With optPBE-vdW, we obtain for BaCuSn3 [I4mm] a V/N of 28 Å3/atom.
Calculations on Sr2N2H [C2/c] with BEEF-vdW yield a V/N of 19 Å3/atom.
With r2SCAN meta-GGA, we obtain for Cs2SnBr3ClI2 [Fmm2] a V/N of 39 Å3/atom.
With GGA-PBEsol, we obtain for Sb3AlAs4 [P3m1] a theoretical density of 4.723 g cm⁻³, an average nearest-neighbour interatomic distance of 2.603 angstrom, a length of lattice vector a of 3.913 angstrom and an average distance from the Sb site to its 4 nearest neighbors of 2.903 angstrom.
With r2SCAN meta-GGA, we obtain for Cs2PbCl2At2 [I4/mmm] (+2% [110] uniaxial strain) an average transverse strain of -0.563 %.
Calculations on HfInSe2 [R-3m] with SevenNet-l3i5 (machine-learned potential) yield a C11 of 59.26 GPa, a C12 of 22.37 GPa, a C13 of 7.31 GPa, a C33 of 88.25 GPa and a C44 of -9.95 GPa.
Calculations on SrZnO2 [R-3m] ((0001)-plane biaxial strain: +2.4%) with rigid-ion Morse (force field) (remark: doubtful: it relaxed to a cell whose proportions differ from the given one's by over 8%) yield a V/N of 20 Å3/atom. Measurements on unstrained SrZnO2 (Pnma) find a volume of 13.90 Å³/atom (diffraction).
With r2SCAN meta-GGA, we obtain for Ge5Sn [Imm2] (remark: without LO-TO splitting) a highest-frequency Γ mode without LO–TO splitting of 284 cm⁻¹.
Calculations on Sc3P2Se [Immm] (using the Sc3As2Se cell parameters) with AM05 yield a near-Fermi-level density of states (DOS, window half-width ≈ 0.2 eV) of 0.316 states/eV per atom.
Calculations on Na2SnMg2Te4 [C2/m] with HSE06 hybrid DFT yield a lowest optical-branch frequency at the BZ center (negative for an imaginary mode) of -45.62 cm⁻¹.
Calculations on Rb2Mg2PAs [P4mm] with DSH yield a calculated minimum direct band gap of 2.406 eV.
Calculations on kesterite-type Cu2ZnGeSe4 with HSE06 hybrid DFT yield a m_e* of 0.12 mₑ.
With r²SCAN+D3(BJ), we obtain for K3RbBeSb2 [R3m] an ε(0) of 7.
With r2SCAN meta-GGA, we obtain for KLuO2 [P63/mmc] a lowest optical-branch frequency at the BZ center (negative for an imaginary mode) of 42.34 cm⁻¹, a one-third of the trace of the high-frequency dielectric tensor of 3.433, a static refractive index n(0) averaged over directions of 1.853 and a birefringence n_∥ − n_⊥ relative to the optic axis of -0.140.
Calculations on WGeSi [Cmmm] with GGA-PBEsol yield a longitudinal wave speed c_L in a polycrystal of 6.316 km s⁻¹, a transverse elastic wave velocity in the polycrystal of 3.959 km s⁻¹ and a Debye characteristic temperature from elastic data of 537.0 K.
Calculations on CaIn2TiO6 [R3] (under 3 GPa pressure) with GGA-PBEsol yield a lowest optical-branch frequency at the BZ center (negative for an imaginary mode) of 127.1 cm⁻¹, a one-third of the trace of the high-frequency dielectric tensor of 5.032, a static refractive index n(0) averaged over directions of 2.243 and a birefringence n_∥ − n_⊥ relative to the optic axis of -0.092.
With EAM (force field), we obtain for PdAg [P-6m2] a V/N of 16 Å3/atom.
With HSE06 hybrid DFT, we obtain for Pt2AgGa [P4/mmm] a V/N of 15 Å3/atom.
With HSE06 hybrid DFT, we obtain for NiSiO3 [R-3] (-1.5% [0001] uniaxial strain) (remark: without LO-TO splitting) a highest-frequency Γ mode without LO–TO splitting of 812 cm⁻¹.
Calculations on ZrNb3C4 [Pm-3m] with GGA-PBEsol yield an electron-phonon coupling strength λ of 0.738 and an electronic mean free path ℓ at 300 K of 4.539 nm.
Calculations on VPd2Cu [P4/mmm] with SevenNet-l3i5 (machine-learned potential) (remark: without LO-TO splitting) yield a highest-frequency Γ mode without LO–TO splitting of 270 cm⁻¹.
Calculations on RuCu4Al5 [P4/m] with DFT-LDA yield an E_form of -0.4 eV per atom.
Calculations on TiSiO4 [I-4m2] with PBEsol+U (remark: doubtful) yield a harmonic average of the effective mass of holes over crystal directions of 3.527 mₑ.
With PET-OMAD-S (machine-learned potential), we obtain for CsAlSi [P63/mmc] an E_form of 0.0 eV per atom.